Computed values

Within r²SCAN, the neutral palladium self-interstitial (Pd_i) in hafnium palladium silicide (HfPdSi) in Pnma (24-atom cell, from the pure elements) is found to have a defect formation enthalpy ΔH_f of 4.4 eV.

Within LDA, a (110) slab of VRh8 intermetallic in I4/mmm (11.3 Å film) is found to have a density of states within about 0.2 eV of the Fermi energy of 1.352 states/eV per atom.

Within MACE-MPA-0+D3(BJ) (machine-learned potential), HgAsP in R3m is found to have a bulk modulus of 24 GPa.

Within PBEsol+DMFT, magnesium manganese oxide (MgMn4O8) in C2 is found to have a largest persistent d-electron local moment in the paramagnet of 3.858 μB and a max. instantaneous d moment of 3.944 μB.

Within HSE06, the (11-20) surface of CoPt2Ni in R-3m (4.0 Å film) is found to have a calculated band gap of 0.0 eV.

Sodium replacing indium (Na_In) in β-W-type Nb3In (1 in 8) was studied in r2SCAN+SOC, where its substitutional energy equals 3.7 eV.

Hf2CuGe2 in C2/m was studied in PBEsol, where its Debye temperature from elastic constants equals 341.5 K.

As2Se3 in P-3m1 was studied in LDA (remark: doubtful: the gap is so narrow that the bands may be inverted), where its hole effective mass (harmonic mean over directions) equals 0.280 m0.

Within HSE06, a neutral Ga-on-Al antisite (site 1 of 2) in GaAl2N3 in C2/m (48-atom cell) is found to have a calculated largest eigenvalue gap in the neighborhood of the Fermi level of 4.047 eV and a calculated occupied-unoccupied gap of 4.047 eV. Measurements on GaAl2N3 (alloy, P63mc) find a band gap of 4.87 eV (film, optical transmittance and reflectance).

A (110) slab of TiV5Mn4 intermetallic in P4/mmm (8.1 Å film) was studied in PBEsol, where its density of states within about 0.2 eV of the Fermi energy equals 0.955 states/eV per atom.

Within LMBJ, a neutral magnesium-on-manganese antisite (Mg_Mn) in lithium magnesium manganese fluoride (Li2MgMnF6) in R3 (40-atom cell) is found to have a net μ_spin per cell of 15 μB and a largest local magnetic moment (spin contribution) of 4.706 μB.

Within HISS, a neutral indium vacancy (V_In) (site 1 of 4) in In4Al4PAs7 in R3m (48-atom cell) (remark: doubtful) is found to have a calculated largest eigenvalue gap in the neighborhood of the Fermi level of 0.355 eV, a net μ_spin per cell of 0.500 μB and a largest local magnetic moment (spin contribution) of 0.452 μB.

Within DD-r2SCANH, gold replacing tin (Au_Sn) in cassiterite (SnO2) (1 in 8) (remark: doubtful: the run may have ended in a false, metastable or unconverged electronic or spin state) is found to have a calculated largest eigenvalue gap in the neighborhood of the Fermi level of 1.509 eV, a calculated occupied-unoccupied gap of 0.000 eV, a net μ_spin per cell of 0.000 μB and a largest local magnetic moment (spin contribution) of 0.000 μB. As measured, undoped SnO2 (tetragonal, P42/mnm) has a band gap of 3.6 eV.

Within PBEsol, TiPdZnAl intermetallic in F-43m is found to have a density of states within about 0.2 eV of the Fermi energy of 0.529 states/eV per atom, a ⟨v_F⟩ of 3.913 10⁵ m/s, a VRH shear modulus G of 40.53 GPa, a Young's modulus (Voigt–Reuss–Hill average) of 111.3 GPa, a C11 of 161.4 GPa and a C12 of 138.9 GPa.

A (100) slab of Zn5S4Se in I-4m2 (3.8 Å film) was studied in HSE06, where its calculated minimum direct band gap equals 3.719 eV.

Within HISS, a (010)-cut slab of strontium tungsten oxide (SrWO4) (about 12 Å thick (on the ordered crystal's own axes), with Se for the outermost O) is found to have a calculated band gap of 2.4 eV.